Computed values

PdNiGeSi (space group Pmc21) was studied in r2SCAN, where its lattice constant a equals 3.412 Å, its lattice constant b equals 5.968 Å, its lattice constant c equals 5.499 Å, its density equals 7.884 g/cm³, its mean distance to the nearest neighbour equals 2.363 Å and its shortest distance between two atoms equals 2.317 Å.
ordered GaP0.5As0.5 (space group Pmc21) was studied in HSE06, where its lattice constant a equals 3.923 Å, its lattice constant b equals 6.798 Å, its lattice constant c equals 6.465 Å, its density equals 4.727 g/cm³, its mean distance to the nearest neighbour equals 2.386 Å and its mean distance from Ga to its 4 nearest neighbours equals 2.410 Å.
A Mg dopant on a vanadium site (site 1 of 3) in TiV3O6 (space group R3m) (1 out of 9) was studied in r2SCAN (remark: doubtful), where its lattice constant a equals 5.979 Å, its lattice constant c equals 18.29 Å, its mean distance from the doped site to its 3 nearest neighbours equals 1.938 Å and its change in volume per atom equals -1.447 %.
A Si dopant on an Al site (site 2 of 4) in In2Al4P3Sb3 (space group P3m1) (25% Si doping) was studied in r2SCAN, where its lattice constant a equals 4.248 Å, its lattice constant c equals 20.21 Å, its mean distance from the doped site to its 4 nearest neighbours equals 2.499 Å and its change in volume per atom equals -0.696 %.
ScSbSe3 (space group R3m) was studied in r2SCAN+D3(BJ), where its lattice constant a equals 3.931 Å, its lattice constant c equals 28.43 Å, its density equals 5.284 g/cm³, its mean distance to the nearest neighbour equals 2.715 Å and its mean spacing of the layers equals 9.477 Å.
Within r2SCAN, MgPd6Zn5 (space group Cmmm) is found to have a lattice constant a of 4.115 Å, a lattice constant b of 12.38 Å, a lattice constant c of 6.668 Å, a density of 9.672 g/cm³, a mean distance to the nearest neighbour of 2.633 Å and a shortest distance between two atoms of 2.622 Å.
V16SiC4 (space group C2/m) was studied in r2SCAN, where its lattice constant a equals 10.30 Å, its lattice constant b equals 7.935 Å and its lattice constant c equals 6.645 Å.
Rb2TeBr4I2 (space group I4/m) was studied in r2SCAN, where its lattice constant a equals 7.787 Å, its lattice constant c equals 11.58 Å, its density equals 4.122 g/cm³, its mean distance to the nearest neighbour equals 2.977 Å and its mean distance from Br to its nearest neighbour equals 2.724 Å.
Sn substituting for Sb (site 2 of 2) in In3GaP2Sb2 (space group P1) (1 in 8) was studied in r2SCAN, where its lattice constant a equals 4.238 Å, its lattice constant b equals 7.524 Å, its lattice constant c equals 7.579 Å, its mean distance from the doped site to its 4 nearest neighbours equals 2.744 Å and its change in volume per atom equals -0.352 %.
When KLiSe (P4/nmm) is measured, a = 4.517, c = 7.241 Å (diffraction). KLiSe (space group P4/nmm) was studied in PBEsol, where its lattice constant a equals 4.457 Å, its lattice constant c equals 7.189 Å, its density equals 2.907 g/cm³, its mean distance to the nearest neighbour equals 2.851 Å and its mean distance from Li to its 4 nearest neighbours equals 2.625 Å.
CaAlAsO (space group P63mc) was studied in r2SCAN, where its lattice constant a equals 3.897 Å and its lattice constant c equals 11.28 Å.
CrCo3 (space group P4/mmm) was studied in r2SCAN, where its lattice constant a equals 2.453 Å and its lattice constant c equals 7.262 Å.